Calculated properties

Calculations on alpha-ThSi2-type CaSi2 with PET-OMAD-S (machine-learned potential) yield an elastic stiffness c44 of 39.37 GPa, a Poisson's ratio (Voigt–Reuss–Hill average) of 0.241, a speed of sound (longitudinal, polycrystalline) of 6.612 km/s, a transverse acoustic velocity vT in polycrystalline form of 3.861 km/s and a θD^el of 470.1 K.
With PET-OMat-S (machine-learned potential), we obtain for tetragonal ordered Zr0.5Hf0.5C (space group P4/mmm) an elastic stiffness c44 of 148.6 GPa, a Poisson's ratio (Voigt–Reuss–Hill average) of 0.215, a speed of sound (longitudinal, polycrystalline) of 6.822 km/s, a transverse acoustic velocity vT in polycrystalline form of 4.111 km/s and a θD^el of 578.7 K.
Calculations on BeZn2S2Se (space group P3m1) with PET-OMat-S (machine-learned potential) yield an elastic stiffness c44 of 30.08 GPa, a Poisson's ratio (Voigt–Reuss–Hill average) of 0.284, a speed of sound (longitudinal, polycrystalline) of 5.334 km/s, a transverse acoustic velocity vT in polycrystalline form of 2.931 km/s and a θD^el of 362.3 K.
With DFT-PBEsol, we obtain for Pd (at 6 GPa) an elastic stiffness c44 of 87.09 GPa, a Poisson's ratio (Voigt–Reuss–Hill average) of 0.382, a speed of sound (longitudinal, polycrystalline) of 5.031 km/s, a transverse acoustic velocity vT in polycrystalline form of 2.196 km/s and a θD^el of 305.3 K. As measured, Pd (Fm-3m) at ambient pressure has a C44 of 71.73 GPa (single crystal, 300 K), a longitudinal speed of sound of 4372 m/s (polycrystal, 293 K) and a Debye temperature of 274 K (bulk value). As measured, Pd (fcc, Fm-3m) at ambient pressure has a Poisson's ratio of 0.39 and a transverse speed of sound of 1900 m/s, or 1.9 km/s.
Calculations on L10 PdHg with SevenNet-0 (machine-learned potential) yield an elastic stiffness c44 of 31.80 GPa, a Poisson's ratio (Voigt–Reuss–Hill average) of 0.418, a speed of sound (longitudinal, polycrystalline) of 3.119 km/s, a transverse acoustic velocity vT in polycrystalline form of 1.171 km/s and a θD^el of 150.3 K.
Calculations on B2 NiAl with DFT-PBEsol yield an elastic stiffness c44 of 129.0 GPa, a Poisson's ratio (Voigt–Reuss–Hill average) of 0.304, a speed of sound (longitudinal, polycrystalline) of 6.767 km/s, a transverse acoustic velocity vT in polycrystalline form of 3.588 km/s and a θD^el of 525.5 K. Experimentally, NiAl (Pm-3m) has a C44 of 112 GPa (B2, single crystal, 298 K) and a Poisson's ratio of 0.313 (298 K).
With PET-OMAD-S (machine-learned potential), we obtain for rhombohedral ZrTaGe2 (space group R-3m) an elastic stiffness c44 of 102.6 GPa, a Poisson's ratio (Voigt–Reuss–Hill average) of 0.318, a speed of sound (longitudinal, polycrystalline) of 4.783 km/s, a transverse acoustic velocity vT in polycrystalline form of 2.472 km/s and a θD^el of 311.2 K.
Calculations on TiN (space group Fm-3m) (on the lattice of TiC) with DFT (LDA) yield an elastic stiffness c44 of 165.2 GPa, a Poisson's ratio (Voigt–Reuss–Hill average) of 0.205, a speed of sound (longitudinal, polycrystalline) of 9.549 km/s, a transverse acoustic velocity vT in polycrystalline form of 5.819 km/s and a θD^el of 897.1 K. In the lab, unstrained TiN (B1, Fm-3m) shows a Debye temperature of 636 K (calorimetric, computed per mole of metal atoms only, low-temperature specific heat). In the lab, unstrained TiN (Fm-3m) shows a Poisson's ratio of 0.25, a longitudinal speed of sound of 9.4 km/s (Brillouin scattering) and a transverse speed of sound of 5.72 km/s (Brillouin scattering). In the lab, unstrained TiN (cubic, Fm-3m) shows a C44 of 163 GPa.
Calculations on tetragonal HfZr2N3 (space group I4/mmm) with PET-OMAD-S (machine-learned potential) yield an elastic stiffness c44 of 107.0 GPa, a Poisson's ratio (Voigt–Reuss–Hill average) of 0.262, a speed of sound (longitudinal, polycrystalline) of 6.822 km/s, a transverse acoustic velocity vT in polycrystalline form of 3.877 km/s and a θD^el of 566.3 K.
Calculations on rock-salt CaS (space group Fm-3m) (at 1 GPa) with DFT-PBE yield an elastic stiffness c44 of 33.81 GPa, a Poisson's ratio (Voigt–Reuss–Hill average) of 0.227, a speed of sound (longitudinal, polycrystalline) of 6.651 km/s, a transverse acoustic velocity vT in polycrystalline form of 3.955 km/s and a θD^el of 459.2 K.
Calculations on fluorite-type PtSn2 with DFT-PBEsol yield an elastic stiffness c44 of 23.70 GPa, a Poisson's ratio (Voigt–Reuss–Hill average) of 0.382, a speed of sound (longitudinal, polycrystalline) of 3.652 km/s, a transverse acoustic velocity vT in polycrystalline form of 1.593 km/s and a θD^el of 189.9 K.
With PET-MAD-S 1.6 (machine-learned potential), we obtain for trigonal Ta3MoC2 (space group P3m1) an elastic stiffness c44 of 80.50 GPa, a Poisson's ratio (Voigt–Reuss–Hill average) of 0.305, a speed of sound (longitudinal, polycrystalline) of 5.353 km/s, a transverse acoustic velocity vT in polycrystalline form of 2.837 km/s and a θD^el of 396.8 K.